First-principles data

We ran PET-OMAD-S (machine-learned potential) on WTa3N4 (space group P-3m1) and found that its lowest zone-center optical phonon frequency (negative if imaginary) is 91.81 cm^-1.

When CsCl-type MgLi is calculated with PET-MAD-S 1.6 (machine-learned potential), the longitudinal acoustic velocity (polycrystalline average) is 6.027 km s⁻¹, the S-wave velocity of the polycrystalline material is 3.432 km s⁻¹ and the θ<sub>D</sub> from elastic constants is 417.1 K.

We ran MACE-MPA-0 (machine-learned potential) on Sn<sub>2</sub>C<sub>3</sub>Si<sub>3</sub> (space group P3m1) and found that its elastic tensor component C<sub>44</sub> is 23.62 GPa.

When AuCs<sub>2</sub>SbI<sub>6</sub> (space group P4/mmm) is calculated with MACE-MPA-0 (machine-learned potential), the bulk modulus K is 16 GPa.

When Co<sub>2</sub>LiNaO<sub>4</sub> (space group Pmm2) is calculated with PBEsol (remark: doubtful), the electronic density of states near the Fermi level (within about 0.2 eV) is 0.375 states/eV per atom.

We ran r2SCAN on AgCuS (space group Cmcm) (-2.4% uniaxial strain along [100]) and found that its unit-cell parameter a is 3.842 Å, its b lattice parameter is 6.861 Å, its lattice constant c is 8.320 Å, its density is 6.161 g cm⁻³, its mean nearest-neighbour distance is 2.316 Å and its shortest Cu nearest-neighbour distance is 2.251 Å. Experiment gives AgCuS (Cmcm) a = 4.06, b = 6.66, c = 7.99 Å (diffraction, on the paper's own axes). Experiment gives unstrained AgCuS (stromeyerite, Cmcm) a density of 6.194 g/cm³ (X-ray density).

When monoclinic SnK<sub>2</sub>Br<sub>6</sub> ((001)-plane biaxial strain: -1.5%) is calculated with PBEsol (remark: doubtful), the directionally averaged hole effective mass (harmonic mean) is 2.829 m0.

When 2H delafossite AlCuO<sub>2</sub> is calculated with GW (G0W0 from PBE), the calculated electronic band gap is 3.19 eV.

We ran PBEsol on hexagonal-diamond Ge (space group P6<sub>3</sub>/mmc) (starting from the lonsdaleite prototype) and found that its arithmetic mean of the Voigt and Reuss shear moduli is 46.15 GPa, its Young's modulus (Voigt–Reuss–Hill average) is 112.4 GPa, its elastic tensor component C<sub>11</sub> is 137.9 GPa, its elastic tensor component C<sub>12</sub> is 37.72 GPa, its elastic tensor component C<sub>13</sub> is 25.47 GPa and its elastic tensor component C<sub>44</sub> is 37.07 GPa. When Ge (Fd-3m) is measured, the shear modulus is 56.4 GPa (treated as isotropic solid) and the Young's modulus is 131.6 GPa (isotropic aggregate from single-crystal elastic constants).

We ran PBE on FePd3B2 (space group Fmm2) (remark: not the ground state) and found that its E<sub>f</sub> is -0.03 eV/atom.

When HfAl<sub>2</sub>PbO<sub>6</sub> (space group P4/mmm) is calculated with revPBE, the atomic volume is 10.7 Å³/atom.

We ran PBE+D3(BJ) on MoAsBr (space group R3m) (at 2 GPa) (remark: without LO-TO splitting) and found that its maximum zone-center phonon frequency (no LO-TO splitting) is 312 cm^-1.